{"compound": "NaCl-type sodium bromide", "system": "at 2 GPa", "method": "PET-OMAD-S (machine-learned potential)", "isotropic aggregate V_P [km s⁻¹]": 3.784, "polycrystalline transverse sound velocity [km s⁻¹]": 2.067, "θ_D from elastic constants [K]": 237.5, "lab value": "NaBr (Fm-3m) at ambient pressure: longitudinal speed of sound 3.284 km/s (298 K); NaBr (NaCl structure, Fm-3m) at ambient pressure: transverse speed of sound 1.912 km/s (polycrystal, derived from elastic constants and density, VRH average), Debye temperature 224 K (298 K, from elastic constants)"}
{"compound": "rock-salt RbF", "space_group": "Fm-3m", "system": "at 3 GPa", "method": "PET-OMAD-S (machine-learned potential)", "isotropic aggregate V_P [km s⁻¹]": 3.914, "polycrystalline transverse sound velocity [km s⁻¹]": 1.989, "θ_D from elastic constants [K]": 243.2, "lab value": "RbF (Fm-3m) at ambient pressure: Debye temperature 224 K (from elastic constants); RbF (rock salt, Fm-3m) at ambient pressure: longitudinal speed of sound 3.42 km/s (polycrystal), transverse speed of sound 1.82 km/s (polycrystal)"}
{"compound": "rock salt muriate of potash", "method": "PET-OMAD-S (machine-learned potential)", "isotropic aggregate V_P [km s⁻¹]": 3.900, "polycrystalline transverse sound velocity [km s⁻¹]": 2.194, "θ_D from elastic constants [K]": 232.9, "lab value": "longitudinal speed of sound 4.11 km/s (sylvite, polycrystal, pore-free evaporite rock, mean value), transverse speed of sound 2.19 km/s (300 K, isotropic average from single-crystal constants), Debye temperature 230 K (sylvite)"}
{"compound": "ordered Al0.25Ga0.75P", "space_group": "P-43m, no. 215", "method": "PET-OMAD-S (machine-learned potential)", "isotropic aggregate V_P [km s⁻¹]": 6.126, "polycrystalline transverse sound velocity [km s⁻¹]": 3.466, "θ_D from elastic constants [K]": 421.4}